Calculated properties

MACE-MPA-0 (machine-learned potential) predicts that titanium orthosilicate [F-43m] (in the unit cell of ZrSiO4) has a G_VRH of 29.40 GPa, a Young's modulus (Voigt–Reuss–Hill average) of 74.97 GPa, a C11 of 84.06 GPa, a C12 of 41.27 GPa, a C44 of 36.37 GPa and a ν_VRH of 0.275. PBEsol predicts that Fe2Co [Fmmm] (+1.5% biaxial strain in the (010) plane, other dimensions held) has a mean nearest-neighbor separation of 2.437 angstrom, a d_min(Co–first shell) of 2.437 angstrom and a maximum first-shell Co–neighbour separation r_max of 2.449 angstrom. r²SCAN gives rhombohedral dichromium triselenide [R-3] a maximum local spin moment of 3.236 μB. Experimentally, Cr2Se3 (R-3) has an ordered moment of 2.6 μB (for Cr, 6.5 K, quoted from the magnetic structure study of Adachi et al.). r²SCAN predicts that HfLaNO2 [I212121] has a calculated Eg (direct) of 3.108 eV. When HfLaNO2 (Pnma) is measured, the band gap is 3.35 eV. PBE0@PBE gives SnSrBr4 [P4/nmm] (under 2 GPa) a calculated band gap of 3.95 eV. LDA predicts that MoVN2 [P-3m1] has a cell volume per atom of 9.0 Å³ per atom. PBE+U predicts that NiTe2V2O10 [P-1] has a maximum local spin moment of 1.790 μB. PBEsol predicts that sodium hexafluoroindate [Fm-3m] has a ΔHf of -2.56 eV/atom. PBEsol predicts that GeSiO4 [Cmmm] ((001) plane strained biaxially by -1%) (remark: without LO-TO splitting) has a highest Γ-point phonon frequency of 900 cm-1. MS2 predicts that a sheet of SnI2 (on the lattice of GeI2) has a calculated band gap of 2.50 eV. PBE+U gives Ca4NiMoO8 [Cmmm] a magnetic moment of 0.00 μB/atom. revTPSS predicts that InAlBi2 [Pmm2] (on the lattice of InAlSb2) has a D(E) averaged from about 0.2 eV below to about 0.2 eV above EF of 0.421 states/eV per atom and a Fermi velocity averaged over the Fermi surface of 9.688 10⁵ m/s. r²SCAN gives Ni2SeS [P-6m2] a C13 of 101.0 GPa, a C33 of 188.6 GPa, a C44 of 2.96 GPa and a ν_VRH of 0.456. PBE gives V6GeSi [Pm-3] (uniaxially strained by -2.4% along [001]) a D(E) averaged from about 0.2 eV below to about 0.2 eV above EF of 1.367 states/eV per atom, a strain energy of 4.285 meV/atom and a σ (uniaxial, tension positive) of -5.302 GPa. PET-MAD-S 1.6 (machine-learned potential) predicts that WMo2N3 [C2/m] (+2% biaxial strain in the (001) plane) has a cell volume per atom of 10.2 Å³ per atom. PBE+D3(BJ) gives B1 potassium fluoride (remark: doubtful; without LO-TO splitting) a highest Γ-point phonon frequency of 165 cm-1. When KF (Fm-3m) is measured, the highest zone-centre phonon is 185.8 cm⁻¹. r²SCAN predicts that Sn2Ni3Au2 [Cm] (remark: doubtful: it includes the strain energy of another functional's geometry) has a ΔHf of -0.05 eV/atom. GW (G₀W₀@PBE) predicts that Ga2PAs [R3m] has a calculated band gap of 1.60 eV. Measurements on Ga2PAs (alloy, F-43m) find a band gap of 2.0 eV (300 K). GW (G₀W₀@PBE) predicts that rubidium hexafluoroarsenate(V) [R-3] has a calculated Eg (direct) of 10.25 eV. PBE predicts that Al2GaLuO6 [R3] has a ΔHf of -2.76 eV/atom. TPSS gives SnHfSr2O6 [C2/m] a calculated Eg (direct) of 4.089 eV. PBE+U gives SnGeTi2O8 [Pmmm] (uniaxially strained by +1.6% along [001]) (remark: doubtful: it includes the strain energy of another functional's geometry) a strain energy of -3.966 meV/atom. PET-OMAD-S (machine-learned potential) predicts that a freestanding sheet of PtHfSe2Te2 (-1.5% in-plane biaxial strain) has a strain energy of 3.860 meV/atom and a mean in-plane stress (σxx + σyy)/2 (negative in compression) of -1.091 N/m. PET-MAD-S 1.6 (machine-learned potential) gives zinc-blende iron mononitride ((001) plane strained biaxially by -2.4%) a softest optical mode frequency at q = 0 (negative if unstable) of 675.1 cm-1.